Simulation summary

monoclinic Y5GaTe5 in C2/m, No. 12 / HSE06 / calculated VBM–CBM gap 0.00 eV
monoclinic LuMoO4 in C2/c, No. 15 / r2SCANh / calculated VBM–CBM gap 1.12 eV
orthorhombic SrRh5As2 in Immm, No. 71 / r2SCAN / calculated VBM–CBM gap 0.00 eV
K2As2P in Fmmm / HSE06 / calculated VBM–CBM gap 0.99 eV
monoclinic PrCO in C2/m, No. 12 / HSE06 (remark: 4f levels left out) / calculated VBM–CBM gap 4.37 eV
tetragonal AgCuAl2S4 in I-42m, No. 121 / HSE06 / calculated VBM–CBM gap 2.58 eV
rankinite (tricalcium disilicate) / HSE06 / calculated VBM–CBM gap 6.17 eV
rhombohedral InSb2Te4 in R-3m, No. 166 / r2SCAN+rVV10 / calculated VBM–CBM gap 0.00 eV
rhombohedral ScInO3 in R-3, No. 148 / r2SCAN / calculated VBM–CBM gap 3.90 eV
ZnAlSbS in R3m / r2SCAN+rVV10 (remark: without spin-orbit coupling) / calculated VBM–CBM gap 0.20 eV
orthorhombic indium titanate (In2TiO5) in Pnma, No. 62 / TASK / calculated VBM–CBM gap 3.75 eV
Be5Te3Se2 in C2 / r2SCAN+rVV10 / calculated VBM–CBM gap 2.45 eV
Si3As2O9 in P63/m / HSE06 / calculated VBM–CBM gap 6.51 eV
monoclinic Cu2Al2SeS3 in C2, No. 5 / HSE06 / calculated VBM–CBM gap 2.86 eV
Si4SeS3 in P-1 / r2SCAN+rVV10 / calculated VBM–CBM gap 0.00 eV
orthorhombic lithium aluminum selenide (LiAlSe2) in Pna2_1, No. 33 / TASK / calculated VBM–CBM gap 5.15 eV [lab value: band gap 3.6 eV (powder, optical band gap)]